Simulation summary

We ran DFT-PBE on the tantalum platinum silicide TaPtSi [F-43m] and found that its cell volume per atom is 18.0 Å³ per atom.
When the tin platinum sulfide SnPt3S4 [Pmmm] is calculated with PET-OMAD-S (machine-learned potential), the cell volume per atom is 20.2 Å³ per atom.
When β-Si3N4 (uniaxial strain ∥ [11-20]: +2.4%) is calculated with GFN1-xTB (tight binding), the cell volume per atom is 11.4 Å³ per atom. In experiments on unstrained Si3N4 (P63/m), the volume is 10.39 Å³/atom (200 K, diffraction).
We ran PET-OMat-S+D3(BJ) (machine-learned potential) on ordered In0.8Ga0.2P [Cm] (+1.5% (010) biaxial strain) and found that its cell volume per atom is 24.9 Å³ per atom.
We ran DFT-PBE on intermetallic CuSn4 [Ccce] and found that its cell volume per atom is 24.5 Å³ per atom.
When galena (PbS) [Fm-3m] is calculated with RPBE, the cell volume per atom is 27.8 Å³ per atom. Measurements on PbS (Fm-3m) find a volume of 25.91 Å³/atom (150 K, diffraction).
When RbCuH2O2 [C2] is calculated with DFT-PBEsol, the cell volume per atom is 15.7 Å³ per atom.
When V3Sb2Se3 [P-62m] (+1.2% uniaxial strain along [0001]) is calculated with PET-OMat-S (machine-learned potential), the cell volume per atom is 20.7 Å³ per atom.